Calculated properties

compound	space group	case	functional	remark	result	experiment
La₅Ge₃	P6₃/mcm, No. 193	-	DFT-PBE	-	ΔEf -0.70 eV atom⁻¹	-
Fe2TiO4	Imma	-	optB88-vdW	-	cell parameter a 5.846 Å; b-axis length 6.005 Å; unit-cell edge length c 8.537 Å	-
RhGa₃	P4₂/mnm, No. 136	-	HSE06+D3	-	cell parameter a 6.423 Å; unit-cell edge length c 6.419 Å	a = 6.481, c = 6.527 Å (powder XRD)
rock-salt KBr	-	-	BEEF-vdW	-	B0 14 GPa	bulk modulus 15.5 GPa (298 K, adiabatic)
tremolite (Ca₂Mg₅Si₈O₂₂(OH)₂)	-	-	r2SCAN+D3	-	volume per atom 10.9 Å³/atom	volume 11.03 Å³/atom (diffraction)
zinc-blende InAs	F-43m, No. 216	-	PET-OMAD, Reuss's bound at 300 K, on a structure that the potential relaxed and DFT didn't	-	B0 52 GPa	bulk modulus 58 GPa
alpha-Al₂O₃	R-3c, No. 167	based on the r2SCAN crystal structure	HISS	-	calculated energy gap 9.43 eV	band gap 8.7 eV (hR10, ceramic, >99% purity)
Pd2Al	Pnma	-	DFT (r2SCAN)	-	ΔEf -0.81 eV atom⁻¹	-
spinel NiCr₂O₄	Fd-3m, No. 227	-	LAK	-	G (polycrystalline average) 69.0 GPa; polycrystalline Young's modulus E 185 GPa; aggregate Poisson's ratio 0.338; elastic tensor component C11 256 GPa; elastic tensor component C12 156 GPa; elastic tensor component C13 156 GPa	C11 252 GPa (spinel), C12 140 GPa (spinel)
Na₂Ti₂Sb₂O	I4/mmm, No. 139	-	DFT-PBE	-	cell parameter a 4.152 Å; unit-cell edge length c 16.824 Å	a = 4.144, c = 16.561 Å (anti-K2NiF4 type)
half-Heusler HfCoSb	F-43m	-	vdW-DF2	-	volume per atom 20.0 Å³/atom	-
Ba3Tb2P4S16	Pbcn	-	optB86b-vdW	4f levels left out	calculated minimum direct band gap 2.25 eV	-
cubic PrH₂	-	-	PBE0	-	volume per atom 14.2 Å³/atom	volume 13.80 Å³/atom (diffraction)
pyrite-type MnSe₂	-	-	B3LYP	-	volume per atom 23.6 Å³/atom	volume 22.02 Å³/atom (diffraction)
KAg₂PS₄	I-42m, No. 121	based on the r2SCAN crystal structure	mBJ	-	calculated energy gap 2.45 eV	band gap 2.92 eV (powder, optical absorption edge)
chalcopyrite AgAlTe₂	-	-	SCAN	-	volume per atom 30.2 Å³/atom	volume 29.31 Å³/atom (diffraction)
marcasite FeTe2	Pnnm	-	rev-vdW-DF2	-	ΔEf -0.20 eV atom⁻¹	formation enthalpy -17.3 kcal/mol, or -0.25 eV/atom (ε, 298 K)
BaCuB₂O₅	C2, No. 5	-	DFT-PBE	in its own antiferromagnetic order	magnetization M 0.00 μB/atom	-
Fe₂Ge₃	P-4c2, No. 116	-	revTPSS	-	ΔEf -0.20 eV atom⁻¹	-
NaCeP₂Se₆	P2₁/c, No. 14	-	r2SCAN+D4	-	cell parameter a 12.155 Å; b-axis length 7.699 Å; unit-cell edge length c 11.710 Å; lattice parameter β 111.87 degrees	-
zinc-blende BP	F-43m	-	HSEsol	-	calculated minimum direct band gap 4.34 eV	BP (F-43m): smallest direct gap 4.25 eV (film, photo- and electroreflectance)
LaNiO2	P4/mmm	-	optB86b-vdW	-	ΔEf -2.35 eV atom⁻¹	-
CeB₄	P4/mbm, No. 127	-	PET-OMATPES (a learned potential that was trained on r2SCAN), at its own relaxed structure and not DFT's	-	ΔEf -0.68 eV atom⁻¹	-
DyAs	Fm-3m	-	rVV10	-	ΔEf -1.50 eV atom⁻¹	formation enthalpy -78.1 kcal/mol (NaCl structure)